Relaxed structures from a DFT study of interstitial Co in Ga2O3 (C2/m)

They can include metastable forms and reference structures, such as a clean host or a free molecule. Learned potentials proposed many of the starting structures, and made any amorphous part.

A periodic cell (CoGa32O48, charge +3, net moment 2 μB), relaxed in HSE06 with forces of up to 0.13 eV/Å left:
81
Lattice="7.5168 1.5199 -5.6385 -6.1282 7.5993 -0.0024 4.7396 7.5993 5.6432" pbc="T T T"
O 3.403 6.054 -5.272
Ga 5.323 3.05 -4.704
Ga 5.3 6.048 -4.58
O 7.203 3.013 -4.274
O 1.075 7.588 -4.29
Ga 8.158 4.558 -3.989
Ga 2.032 6.047 -4.004
Ga 2.065 9.102 -3.972
O 4.832 1.487 -3.661
O 4.989 4.499 -3.434
O 4.94 7.557 -3.413
O 2.512 6.075 -2.23
O 8.575 7.615 -2.243
O 2.507 9.099 -2.179
O 2.475 12.122 -2.212
O 2.663 3.013 -2.134
Ga -0.998 9.034 -1.948
Ga -0.748 6.063 -1.671
Ga 5.463 7.525 -1.677
Ga 5.48 10.643 -1.722
Ga 5.38 4.471 -1.644
O 0.304 4.568 -1.416
O 0.174 7.664 -1.399
O 6.386 12.179 -1.374
O 6.383 5.986 -1.343
O 6.355 9.089 -1.302
O 0.157 10.437 -1.301
Ga 8.292 6.065 -1.098
Ga 2.156 7.56 -1.111
Ga 2.193 10.635 -1.079
Ga 2.151 1.517 -0.987
Ga 2.203 4.57 -1.049
Ga 8.275 9.081 -1.016
O 10.213 9.093 -0.443
O 4.111 10.594 -0.358
O 4.073 13.639 -0.396
O 4.046 4.608 -0.343
O -2.059 6.026 -0.348
O 4.104 7.624 -0.349
O -1.895 9.107 -0.283
O 2.01 6.16 0.333
O 8.166 7.524 0.306
Co -0.062 9.161 0.297
O 8.163 10.664 0.337
O 2.018 3.027 0.366
O -4.098 7.614 0.363
O 1.792 9.12 0.36
O 2.017 12.07 0.362
Ga 4.401 9.115 0.796
Ga 3.94 15.139 0.928
Ga 3.917 6.085 0.999
Ga 3.898 12.16 1.006
Ga -2.287 7.55 1.117
Ga -2.316 10.718 1.156
O -0.304 4.573 1.343
O -0.367 7.656 1.291
O -0.426 10.679 1.344
O 5.817 6.125 1.436
O 5.801 12.084 1.418
O 6.051 9.098 1.49
Ga 0.636 6.135 1.613
Ga 0.63 12.132 1.65
Ga 6.981 7.527 1.73
Ga 6.964 10.676 1.732
O 3.49 4.664 2.23
O 3.514 7.773 2.191
O -2.646 9.123 2.21
Ga 2.155 9.119 2.158
O 3.515 10.462 2.207
O 3.57 13.65 2.179
O 1.154 12.134 3.413
O 1.051 9.113 3.511
O 1.314 15.226 3.501
Ga 4.092 7.592 3.997
Ga 4.077 10.653 4.019
Ga -2.084 12.186 3.97
O -1.057 13.689 4.232
O 5.048 9.123 4.251
Ga 0.761 10.669 4.626
Ga 0.85 13.65 4.593
O 2.706 10.631 5.259

A periodic cell (CoGa32O48, charge +3, net moment 4 μB), relaxed in HSE06 with forces of up to 0.17 eV/Å left:
81
Lattice="7.5168 1.5199 -5.6385 -6.1282 7.5993 -0.0024 4.7396 7.5993 5.6432" pbc="T T T"
O 3.395 6.05 -5.284
Ga 5.315 3.046 -4.697
Ga 5.287 6.044 -4.589
O 7.188 3.011 -4.257
O 1.063 7.585 -4.269
Ga 8.145 4.552 -3.984
Ga 2.035 6.052 -4.004
Ga 2.054 9.1 -3.972
O 4.828 1.49 -3.637
O 4.966 4.503 -3.44
O 4.911 7.545 -3.42
O 2.64 3.032 -2.151
O 2.506 6.084 -2.226
O 8.6 7.608 -2.24
O 2.514 9.103 -2.186
O 2.494 12.126 -2.214
Ga -0.966 9.083 -1.923
Ga 5.381 4.487 -1.655
Ga -0.747 6.094 -1.662
Ga 5.466 7.525 -1.694
Ga 5.482 10.641 -1.737
O 0.298 4.596 -1.406
O 6.393 5.992 -1.355
O 6.392 12.175 -1.398
O 0.176 7.7 -1.327
O 6.359 9.087 -1.319
O 0.171 10.478 -1.299
Ga 2.196 4.574 -1.057
Ga 8.302 6.065 -1.096
Ga 2.178 7.571 -1.103
Ga 2.204 10.636 -1.084
Ga 2.188 1.512 -1
Ga 8.277 9.078 -1.024
O 4.116 7.604 -0.362
O 10.215 9.095 -0.435
O 4.126 10.612 -0.375
O 4.071 13.636 -0.387
O 4.046 4.597 -0.343
O -2.068 6.036 -0.349
O -2 9.108 -0.343
O 2.013 6.164 0.345
O 8.165 7.526 0.305
O 8.16 10.657 0.323
O 1.99 3.046 0.364
O -4.124 7.593 0.361
O 1.916 9.121 0.362
Co -0.037 9.153 0.412
O 2.023 12.066 0.368
Ga 4.384 9.115 0.763
Ga 3.932 15.145 0.942
Ga 3.916 6.083 1.004
Ga 3.908 12.163 1.019
Ga -2.321 7.534 1.098
Ga -2.357 10.708 1.126
O -0.392 7.615 1.336
O -0.419 10.662 1.34
O -0.321 4.564 1.351
O 5.814 6.11 1.423
O 5.806 12.093 1.41
O 6.035 9.099 1.47
Ga 0.641 6.105 1.623
Ga 0.647 12.144 1.647
Ga 6.963 7.53 1.715
Ga 6.954 10.674 1.718
O 3.498 4.645 2.222
O 3.545 7.761 2.202
O -2.634 9.119 2.187
Ga 2.208 9.117 2.183
O 3.543 10.477 2.216
O 3.571 13.66 2.191
O 1.156 12.121 3.406
O 1.047 9.108 3.484
O 1.269 15.196 3.484
Ga 4.112 7.594 4.014
Ga 4.099 10.664 4.032
Ga -2.096 12.174 3.97
O -1.07 13.672 4.237
O 5.062 9.129 4.268
Ga 0.761 10.661 4.62
Ga 0.835 13.642 4.582
O 2.707 10.629 5.253

A periodic cell (CoGa32O48, charge +5), relaxed in DD-RSH-CAM:
81
Lattice="7.5168 1.5199 -5.6385 -6.1282 7.5993 -0.0024 4.7396 7.5993 5.6432" pbc="T T T"
O 3.41 6.08 -5.255
Ga 5.347 3.063 -4.655
Ga 5.309 6.063 -4.571
O 7.245 3.057 -4.327
O 1.099 7.578 -4.283
Ga 2.05 6.059 -3.98
Ga 8.137 4.602 -3.944
Ga 1.991 9.111 -3.928
O 5.068 1.517 -3.521
O 5.049 4.519 -3.403
O 5.012 7.602 -3.443
O 2.652 2.864 -2.162
O 2.493 6.059 -2.2
O 8.598 7.643 -2.231
O 2.467 9.121 -2.166
O 2.502 12.16 -2.197
Ga 4.023 1.511 -2.122
Ga 5.505 7.56 -1.693
Ga 5.521 10.649 -1.713
Ga 5.437 4.521 -1.623
Ga -0.694 6.107 -1.625
O 0.3 4.556 -1.416
O 6.413 12.182 -1.354
O 6.421 6.034 -1.332
O 6.398 9.104 -1.315
Ga 8.334 6.1 -1.065
O 0.297 7.63 -1.114
Ga 2.269 7.56 -1.062
O 0.301 10.596 -1.116
Ga 2.183 4.59 -1.001
Ga 8.291 9.098 -0.976
Ga 2.277 10.683 -1.041
Ga 1.793 1.521 -0.793
O 4.046 4.54 -0.377
O -2.095 6.099 -0.392
O 4.13 7.611 -0.37
O 10.192 9.107 -0.387
O 4.141 10.608 -0.378
O 4.101 13.684 -0.384
O -1.851 9.118 -0.315
Co 0.003 9.117 -0.007
O 1.857 9.121 0.311
O 1.992 3.027 0.368
O 2.081 6.09 0.377
O -4.146 7.633 0.374
O 8.192 7.569 0.366
O 8.184 10.653 0.402
O 2.092 12.149 0.392
Ga 4.311 9.119 0.799
Ga 3.938 6.043 1.002
Ga -2.272 7.559 1.038
Ga 3.927 12.221 1.024
Ga 3.967 15.173 0.988
O -0.296 7.648 1.126
O -0.29 10.606 1.116
Ga -2.265 10.674 1.057
O -0.295 4.609 1.334
O 5.819 6.083 1.415
O 5.801 12.11 1.442
O 5.98 9.097 1.451
Ga 0.691 6.121 1.627
Ga 0.692 12.136 1.626
Ga 6.887 7.529 1.66
Ga 6.872 10.669 1.677
Ga 2.081 9.131 2.122
O 3.633 4.575 2.2
O 3.459 7.778 2.161
O -2.47 9.118 2.163
O 3.454 10.48 2.177
O 3.635 13.705 2.236
O 1.099 12.14 3.408
O 1.061 9.127 3.535
O 1.269 15.36 3.463
Ga 3.977 7.571 3.965
Ga 3.965 10.713 3.982
Ga -2.055 12.182 3.979
O 4.87 9.144 4.187
O -1.072 13.733 4.198
Ga 0.805 13.625 4.619
Ga 0.767 10.672 4.66
O 2.668 10.677 5.284

A periodic cell (CoGa32O48, charge +5, net moment 6 μB), relaxed in DD-RSH-CAM with forces of up to 0.12 eV/Å left:
81
Lattice="7.5168 1.5199 -5.6385 -6.1282 7.5993 -0.0024 4.7396 7.5993 5.6432" pbc="T T T"
O 3.407 6.077 -5.263
Ga 5.339 3.061 -4.654
Ga 5.3 6.062 -4.576
O 7.232 3.049 -4.302
O 1.086 7.576 -4.263
Ga 2.056 6.065 -3.981
Ga 8.126 4.591 -3.933
Ga 1.982 9.105 -3.907
O 5.058 1.52 -3.512
O 5.032 4.523 -3.413
O 4.994 7.596 -3.443
O 2.633 2.882 -2.175
O 2.509 6.058 -2.204
O 8.611 7.639 -2.221
O 2.46 9.122 -2.152
O 2.519 12.166 -2.197
Ga 3.982 1.515 -2.142
Ga 5.513 7.57 -1.704
Ga 5.529 10.655 -1.731
Ga 5.403 4.568 -1.639
Ga -0.726 6.076 -1.637
O 0.299 4.553 -1.414
O 6.425 12.184 -1.376
O 6.427 6.048 -1.338
O 6.409 9.111 -1.339
Ga 8.34 6.099 -1.06
O 0.285 7.566 -1.089
Ga 2.297 7.554 -1.068
O 0.29 10.668 -1.101
Ga 2.182 4.593 -1.012
Ga 8.299 9.1 -0.979
Ga 2.315 10.691 -1.046
Ga 1.817 1.518 -0.764
O 4.036 4.547 -0.376
O -2.109 6.097 -0.39
O 4.149 7.599 -0.377
O 10.199 9.105 -0.381
O 4.163 10.625 -0.389
O 4.104 13.685 -0.376
O -1.954 9.119 -0.328
Co 0 9.12 -0.005
O 1.953 9.122 0.327
O 1.973 3.04 0.377
O 2.089 6.089 0.378
O -4.169 7.616 0.387
O 8.186 7.569 0.363
O 8.179 10.656 0.391
O 2.105 12.148 0.39
Ga 4.297 9.122 0.767
Ga 3.941 6.045 1.012
Ga -2.319 7.55 1.043
Ga 3.934 12.223 1.026
Ga 3.958 15.177 0.991
O -0.29 7.575 1.105
Ga -2.302 10.684 1.064
O -0.284 10.671 1.093
O -0.303 4.595 1.339
O 5.823 6.088 1.415
O 5.966 9.108 1.427
O 5.802 12.125 1.435
Ga 0.725 6.071 1.642
Ga 0.724 12.167 1.638
Ga 6.873 7.546 1.651
Ga 6.861 10.677 1.663
Ga 2.135 9.127 2.144
O 3.616 4.58 2.205
O 3.486 7.759 2.177
O -2.463 9.118 2.15
O 3.48 10.487 2.189
O 3.617 13.703 2.23
O 1.117 12.139 3.414
O 1.066 9.122 3.518
O 1.25 15.354 3.453
Ga 3.996 7.563 3.981
Ga 3.985 10.697 3.993
Ga -2.062 12.175 3.98
O 4.89 9.133 4.214
O -1.07 13.716 4.206
Ga 0.799 13.62 4.617
Ga 0.775 10.665 4.654
O 2.675 10.673 5.284

A periodic cell (CoGa32O48, charge +4, net moment 1 μB), relaxed in DD-RSH-CAM with forces of up to 0.10 eV/Å left:
81
Lattice="7.5168 1.5199 -5.6385 -6.1282 7.5993 -0.0024 4.7396 7.5993 5.6432" pbc="T T T"
O 3.413 6.081 -5.253
Ga 5.355 3.064 -4.652
Ga 5.323 6.06 -4.563
O 7.266 3.053 -4.33
O 1.115 7.584 -4.287
Ga 8.149 4.616 -3.954
Ga 2.043 6.048 -3.984
Ga 2.029 9.112 -3.918
O 5.024 1.513 -3.569
O 5.069 4.513 -3.401
O 5.02 7.587 -3.436
O 2.669 2.852 -2.158
O 2.503 6.04 -2.209
O 8.576 7.648 -2.233
O 2.588 9.112 -2.191
O 2.498 12.175 -2.205
Ga 4.058 1.506 -2.12
Ga 5.492 7.546 -1.682
Ga 5.483 10.647 -1.721
Ga 5.475 4.459 -1.614
Ga -0.655 6.158 -1.622
O 0.307 4.569 -1.421
O 6.41 6.017 -1.326
O 6.376 9.108 -1.309
O 6.395 12.176 -1.349
O 0.313 7.713 -1.24
O 0.315 10.503 -1.243
Ga 8.319 6.102 -1.071
Ga 2.24 7.57 -1.121
Ga 2.245 10.665 -1.104
Ga 2.196 4.589 -0.986
Ga 8.283 9.097 -0.979
Ga 1.8 1.523 -0.796
O 4.067 4.531 -0.365
O -2.065 6.109 -0.386
O 4.119 7.604 -0.362
O 10.197 9.098 -0.393
O 4.117 10.609 -0.363
O 4.098 13.684 -0.385
O -1.822 9.12 -0.307
Co 0.003 9.119 -0.004
O 1.829 9.118 0.303
O 2.003 3.033 0.362
O 2.062 6.097 0.366
O -4.124 7.632 0.36
O 8.183 7.562 0.355
O 8.179 10.664 0.407
O 2.061 12.141 0.385
Ga 4.304 9.117 0.802
Ga 3.927 6.045 0.986
Ga 3.898 12.214 1.017
Ga 3.974 15.172 0.982
Ga -2.242 7.576 1.097
Ga -2.235 10.666 1.115
O -0.306 7.741 1.243
O -0.303 10.521 1.242
O -0.284 4.625 1.327
O 5.812 6.071 1.421
O 5.792 12.097 1.442
O 5.976 9.084 1.459
Ga 0.656 6.18 1.618
Ga 0.654 12.085 1.623
Ga 6.892 7.511 1.662
Ga 6.875 10.657 1.684
Ga 2.046 9.137 2.121
O 3.624 4.595 2.209
O 3.441 7.791 2.159
O -2.585 9.126 2.186
O 3.435 10.481 2.18
O 3.647 13.704 2.231
O 1.086 12.14 3.415
O 1.287 15.36 3.46
O 1.101 9.131 3.581
Ga 3.976 7.582 3.958
Ga 3.96 10.732 3.98
Ga -2.049 12.193 3.983
O 4.874 9.157 4.181
O -1.063 13.746 4.199
Ga 0.834 13.632 4.626
Ga 0.758 10.672 4.666
O 2.677 10.684 5.294

A periodic cell (CoGa32O48, charge +2, net moment 3 μB), relaxed in DD-RSH-CAM with forces of up to 0.13 eV/Å left:
81
Lattice="7.5168 1.5199 -5.6385 -6.1282 7.5993 -0.0024 4.7396 7.5993 5.6432" pbc="T T T"
O 3.415 6.113 -5.204
Ga 5.291 3.068 -4.586
Ga 5.383 6.041 -4.637
O 7.186 3.079 -4.296
O 1.023 7.57 -4.324
Ga 1.926 6.007 -4.091
Ga 1.93 9.128 -4.084
Ga 8.234 4.545 -3.974
O 4.981 1.526 -3.467
O 5.011 4.597 -3.417
O 5.259 7.601 -3.333
Co 3.596 7.55 -2.491
O 2.363 6.098 -2.259
O 2.371 9.019 -2.254
O 2.512 3.023 -2.207
O 8.612 7.583 -2.167
O 2.561 12.087 -2.211
Ga -0.794 6.003 -1.682
Ga -0.786 9.132 -1.693
Ga 5.457 4.528 -1.649
Ga 5.454 10.652 -1.645
Ga 5.846 7.59 -1.456
O 0.268 4.538 -1.378
O 0.101 7.568 -1.371
O 0.278 10.589 -1.372
O 6.426 12.17 -1.358
O 6.539 5.964 -1.307
O 6.54 9.213 -1.306
Ga 2.176 4.513 -1.052
Ga 2.179 1.512 -1.035
Ga 8.419 6.008 -1.035
Ga 8.421 9.156 -1.026
Ga 2.185 10.613 -1.045
Ga 1.814 7.575 -0.763
O 4.192 7.566 -0.505
O 4.065 4.581 -0.402
O -2.074 9.116 -0.354
O 10.232 9.116 -0.389
O 4.067 10.541 -0.401
O 4.098 13.634 -0.381
O -2.06 6.054 -0.312
O 2.048 3.025 0.363
O 2.023 6.078 0.367
O -4.094 7.548 0.441
O 8.174 7.577 0.387
O 2.019 9.073 0.367
O 8.197 10.671 0.385
O 2.063 12.084 0.377
Ga 3.98 6.04 1.012
Ga -2.136 7.622 1.002
Ga 3.976 9.097 1.023
Ga 3.878 15.176 1.037
Ga -2.202 10.622 1.057
Ga 3.894 12.095 1.056
O -0.231 7.603 1.346
O 5.788 12.059 1.33
O -0.248 4.542 1.365
O 5.871 6.065 1.361
O 5.87 9.069 1.363
O -0.288 10.647 1.364
Ga 0.689 6.061 1.706
Ga 6.859 7.567 1.717
Ga 0.683 9.146 1.708
Ga 6.836 10.591 1.654
Ga 0.713 12.151 1.679
O 3.636 7.566 2.13
O 3.604 4.552 2.179
O -2.474 9.085 2.212
O 3.605 10.575 2.197
O 3.584 13.629 2.183
O 1.186 9.148 3.447
O 1.129 12.169 3.466
O 1.142 15.181 3.492
Ga 4.042 7.582 3.929
Ga 4.045 10.601 3.975
Ga -2.078 12.153 3.953
O 5.023 9.087 4.276
O -1.114 13.672 4.26
Ga 0.818 10.647 4.599
Ga 0.776 13.668 4.648
O 2.697 10.664 5.276

A periodic cell (CoGa32O48, charge +1, net moment 2 μB), relaxed in DD-RSH-CAM:
81
Lattice="7.5168 1.5199 -5.6385 -6.1282 7.5993 -0.0024 4.7396 7.5993 5.6432" pbc="T T T"
O 3.429 6.106 -5.269
Ga 5.25 3.038 -4.613
Ga 5.288 6.098 -4.605
O 7.129 3.033 -4.338
O 1.058 7.555 -4.31
Ga 1.961 9.096 -4.087
Ga 2.082 6.068 -3.987
O 4.975 1.499 -3.464
O 4.977 4.574 -3.456
O 5.011 7.635 -3.45
Co 3.549 10.631 -2.882
O 2.526 3.04 -2.186
O 2.507 6.086 -2.21
O 8.652 7.574 -2.212
O 2.416 9.148 -2.235
O 2.416 12.115 -2.235
Ga 5.414 4.572 -1.69
Ga -0.687 6.068 -1.681
Ga 5.432 7.597 -1.67
Ga -0.721 9.097 -1.697
Ga 5.577 10.642 -1.502
O 0.284 4.551 -1.367
O 6.408 6.075 -1.383
O 0.283 7.596 -1.391
O 0.223 10.632 -1.375
O 6.453 9.08 -1.328
O 6.45 12.204 -1.325
Ga 2.192 4.565 -1.052
Ga 2.186 1.521 -1.042
Ga 8.313 6.08 -1.043
Ga 2.187 7.585 -1.042
Ga 8.351 9.095 -1.049
Ga 2.034 10.635 -0.837
O 4.086 4.571 -0.383
O -2.041 6.091 -0.392
O 4.07 7.62 -0.392
O -2.042 9.115 -0.379
O 10.197 9.103 -0.388
O 4.064 13.644 -0.397
O 4.096 10.636 -0.309
O 2.044 3.044 0.378
O 2.054 6.074 0.358
O -4.091 7.601 0.371
O 8.165 7.574 0.363
O 2.02 9.121 0.374
O 8.15 10.638 0.369
O 2.021 12.158 0.371
Ga 3.932 6.089 1.035
Ga -2.121 7.56 0.96
Ga -2.122 10.687 0.96
Ga 3.897 15.173 1.025
Ga 3.942 9.122 1.055
Ga 3.945 12.149 1.054
O -0.322 4.591 1.338
O -0.241 7.581 1.328
O -0.234 10.663 1.321
O 5.836 6.099 1.356
O 5.846 9.126 1.376
O 5.848 12.148 1.379
Ga 0.576 3.047 1.554
Ga 0.719 6.068 1.652
Ga 6.822 7.609 1.661
Ga 0.67 9.117 1.685
Ga 6.828 10.636 1.688
Ga 0.687 12.195 1.685
O 3.646 4.546 2.187
O 3.602 7.604 2.186
O -2.22 9.126 2.19
O 3.588 10.635 2.21
O 3.601 13.659 2.19
O 1.126 12.181 3.446
O 1.119 15.209 3.439
O 1.092 9.12 3.453
Ga 4.034 7.608 3.964
Ga 4.032 10.639 3.977
Ga -2.088 12.172 3.972
O 5.015 9.123 4.273
O -1.115 13.693 4.268
Ga 0.831 10.663 4.601
Ga 0.796 13.693 4.591
O 2.681 10.654 5.263

A periodic cell (CoGa32O48, charge -1), relaxed in DD-RSH-CAM with forces of up to 0.15 eV/Å left:
81
Lattice="7.5168 1.5199 -5.6385 -6.1282 7.5993 -0.0024 4.7396 7.5993 5.6432" pbc="T T T"
O 3.458 6.089 -5.245
Ga 5.321 2.999 -4.615
Ga 5.309 6.098 -4.601
O 7.204 2.987 -4.282
O 1.128 7.599 -4.274
Ga 2.084 6.072 -3.986
Ga 2.134 9.117 -3.966
O 5.018 1.492 -3.459
O 5.055 4.549 -3.469
O 5 7.56 -3.42
O 4.545 10.244 -3.264
O 2.475 12.157 -2.253
O 2.526 3.029 -2.23
O 2.507 6.041 -2.208
O 8.52 7.645 -2.157
O 2.369 9.087 -2.164
Ga 5.457 4.611 -1.704
Ga -0.741 6.068 -1.662
Ga 5.454 7.659 -1.654
Ga -0.646 9.088 -1.712
Ga 5.406 10.748 -1.693
O 0.238 4.554 -1.415
O 6.42 6.114 -1.353
O 0.269 7.559 -1.359
O 6.391 9.202 -1.344
O 0.248 10.656 -1.349
O 6.558 12.165 -1.259
Ga 2.148 1.529 -1.047
Ga 2.143 4.526 -1.05
Ga 8.335 6.108 -1.033
Ga 2.186 7.558 -1.045
Ga 8.284 9.138 -1
Ga 2.19 10.625 -1.028
O 4.118 4.587 -0.405
O 4.095 7.59 -0.382
O -1.994 9.095 -0.411
O 10.208 9.076 -0.371
O -2.052 6.103 -0.343
O 4.069 10.649 -0.341
O 4.089 13.697 -0.336
O 1.817 3.031 0.199
O 1.999 6.104 0.319
O -4.117 7.574 0.309
O 2.075 12.208 0.327
O 8.145 7.599 0.396
O 2.08 9.083 0.354
O 8.204 10.612 0.404
Ga -1.746 10.636 0.761
Ga 3.948 9.138 1.008
Ga 3.948 12.167 1.024
Ga 3.951 15.18 1.02
Ga 3.875 6.098 1.068
Ga -2.23 7.582 1.079
O 0.043 10.645 1.332
O -0.314 4.608 1.353
O 5.82 6.043 1.413
O -0.286 7.635 1.421
O 5.842 9.122 1.358
O 5.845 12.152 1.377
Ga 0.558 3.038 1.559
Ga 6.826 10.635 1.647
Ga 0.717 6.088 1.684
Ga 6.79 7.593 1.67
Ga 0.836 9.067 1.714
Ga 0.833 12.224 1.699
O 3.606 7.651 2.176
O 3.587 10.651 2.183
O 3.6 13.678 2.198
O 3.157 4.953 2.379
Co -3.242 10.639 2.351
O 1.109 15.208 3.434
O 1.213 9.103 3.486
O 1.225 12.204 3.472
Ga 4.04 10.609 3.949
Ga -2.1 12.066 3.944
Ga 4.018 7.531 3.954
O 4.98 9.069 4.224
O -1.111 13.62 4.248
Ga 0.88 10.653 4.609
Ga 0.776 13.695 4.612
O 2.724 10.628 5.277

A periodic cell (CoGa32O48, charge -1, net moment 2 μB), relaxed in DD-RSH-CAM with forces of up to 0.14 eV/Å left:
81
Lattice="7.5168 1.5199 -5.6385 -6.1282 7.5993 -0.0024 4.7396 7.5993 5.6432" pbc="T T T"
O 3.443 6.086 -5.246
Ga 5.28 2.97 -4.628
Ga 5.269 6.104 -4.605
O 7.148 2.932 -4.298
O 1.107 7.581 -4.26
Ga 7.89 4.548 -4.114
Ga 2.08 6.067 -3.977
Ga 2.114 9.091 -3.979
O 4.979 1.471 -3.462
O 5.078 4.534 -3.486
O 4.973 7.552 -3.419
O 4.739 10.252 -3.258
O 2.399 12.147 -2.32
O 2.505 3.041 -2.183
O 2.503 6.046 -2.203
O 8.556 7.613 -2.177
O 2.391 9.103 -2.181
Ga 5.458 4.614 -1.721
Ga -0.739 6.062 -1.661
Ga 5.452 7.658 -1.664
Ga -0.65 9.07 -1.729
Ga 5.437 10.725 -1.625
Ga 5.449 13.615 -1.63
O 0.245 4.551 -1.404
O 6.421 6.114 -1.37
O 0.278 7.552 -1.368
O 6.417 9.171 -1.306
O 0.231 10.645 -1.341
O 6.582 12.167 -1.304
Ga 2.147 1.527 -1.019
Ga 2.144 4.545 -1.017
Ga 8.32 6.101 -1.034
Ga 2.192 7.566 -1.045
Ga 8.3 9.116 -1.006
Ga 2.172 10.62 -1.031
O 4.117 4.61 -0.436
O -2.061 6.107 -0.35
O 4.099 7.596 -0.38
O -2.002 9.073 -0.438
O 10.2 9.069 -0.38
O 4.058 10.634 -0.326
O 4.079 13.7 -0.32
O 1.789 3.034 0.31
O 2.017 6.086 0.333
O -4.107 7.598 0.338
O 2.068 9.076 0.343
O 2.064 12.198 0.299
O 8.149 7.597 0.386
O 8.19 10.613 0.411
Ga -1.713 10.639 0.676
Ga 3.945 9.151 1.017
Ga 3.939 12.166 1.026
Ga 3.933 15.168 1.025
Ga 3.929 6.136 1.05
Ga -2.195 7.561 1.07
O -0.361 4.646 1.327
O 5.859 6.071 1.393
O -0.264 7.626 1.405
O 5.843 9.139 1.383
O 0.022 10.651 1.37
O 5.841 12.148 1.37
Ga 0.719 6.088 1.669
Ga 6.81 7.617 1.674
Ga 0.835 9.067 1.717
Ga 6.832 10.642 1.678
Ga 0.836 12.235 1.7
O 3.616 7.677 2.178
O 3.565 10.663 2.188
O 3.579 13.664 2.205
Co -3.337 10.65 2.287
O 3.364 4.964 2.374
O 1.105 15.221 3.444
O 1.22 9.09 3.486
O 1.23 12.214 3.472
Ga 4.037 10.614 3.945
Ga 4.023 7.542 3.956
O 4.983 9.084 4.244
O -1.091 13.654 4.305
Ga 0.897 10.654 4.589
Ga 0.79 13.711 4.61
O 2.723 10.632 5.272

A periodic cell (CoGa32O48, charge +3), relaxed in DD-RSH-CAM with forces of up to 0.24 eV/Å left:
81
Lattice="7.5168 1.5199 -5.6385 -6.1282 7.5993 -0.0024 4.7396 7.5993 5.6432" pbc="T T T"
O 3.42 6.106 -5.262
Ga 5.312 3.078 -4.686
Ga 5.324 6.074 -4.587
O 7.193 3.024 -4.293
O 1.071 7.58 -4.277
Ga 8.165 4.548 -4.007
Ga 2.031 6.046 -4.011
Ga 2.027 9.106 -3.996
O 4.86 1.492 -3.662
O 5.031 4.534 -3.428
O 5.079 7.612 -3.425
O 2.462 6.072 -2.224
O 8.586 7.606 -2.212
O 2.502 9.105 -2.226
O 2.439 12.131 -2.222
O 2.599 2.983 -2.136
Ga -1.07 9.06 -1.957
Ga 5.518 10.646 -1.686
Ga 5.412 4.494 -1.644
Ga -0.698 6.095 -1.633
Ga 5.487 7.567 -1.646
O 0.276 4.556 -1.406
O 6.414 12.193 -1.38
O 6.384 6.013 -1.336
O 0.174 7.751 -1.272
O 6.403 9.104 -1.295
O 0.12 10.428 -1.317
Ga 2.185 4.547 -1.05
Ga 8.296 6.058 -1.063
Ga 2.234 7.58 -1.12
Ga 2.277 10.641 -1.098
Ga 2.034 1.517 -1.007
Ga 8.28 9.083 -0.947
O 4.055 4.57 -0.367
O 10.196 9.074 -0.405
O 4.125 10.595 -0.393
O 4.072 13.637 -0.389
O -2.036 6.111 -0.331
O 4.101 7.634 -0.347
O -1.841 9.053 -0.242
Co 0.025 9.152 0.13
O 2.041 6.109 0.329
O 8.154 7.522 0.346
O 1.882 9.159 0.256
O 2.041 2.99 0.369
O -4.123 7.635 0.355
O 8.16 10.68 0.399
O 2.029 12.1 0.351
Ga 4.221 9.164 0.908
Ga 3.939 15.138 0.934
Ga 3.935 6.036 0.966
Ga -2.312 7.59 1.087
Ga -2.243 10.655 1.126
Ga 3.896 12.152 1.055
O -0.279 4.572 1.331
O -0.319 10.558 1.284
O 5.811 6.069 1.422
O 0.028 7.816 1.44
O 5.811 12.094 1.405
O 5.957 9.08 1.46
Ga 0.684 6.078 1.636
Ga 0.653 12.077 1.64
Ga 6.901 7.523 1.708
Ga 6.894 10.639 1.725
Ga 1.723 8.714 2.044
O 3.512 10.523 2.149
O 3.575 4.599 2.202
O 3.381 7.761 2.18
O -2.548 9.098 2.218
O 3.629 13.684 2.219
O 1.118 12.159 3.421
O 1.22 15.241 3.491
O 1.161 9.128 3.635
Ga 3.987 10.667 3.943
Ga 4.005 7.601 3.969
Ga -2.083 12.183 3.972
O 4.952 9.134 4.225
O -1.106 13.719 4.219
Ga 0.778 10.69 4.646
Ga 0.818 13.675 4.584
O 2.696 10.686 5.278
